D022 NbAl3 [I4/mmm], at 15 GPa
functional: PBEsol
remark: doubtful
ab-plane electron-phonon resistivity at 300 K: 14.14 μΩ cm
phonon-induced electrical resistivity in the c direction at 300 K: 11.96 μΩ cm
EPC constant λ: 0.033
mean free path l$_{e}$ of conduction electrons at 300 K: 65.94 nm

intermetallic W$_{2}$Ta [P$\bar{3}$m1]
functional: PBEsol
atomic volume: 16 Å³/atom

zinc-blende AlAs [F-43m], +1% uniaxial strain along [001]
functional: PBE0
computed minimum direct band gap: 3.486 eV
experiment: unstrained AlAs (zinc blende, F-43m): smallest direct gap = 2.9 eV (photoresponse of surface barrier contact)

Re [Fm-3m]
functional: SevenNet-l3i5 (machine-learned potential)
K$_{0}$: 368 GPa
experiment: Re (P63/mmc): bulk modulus = 363.5 GPa (single crystal, 298 K, Reuss value from single-crystal elastic constants)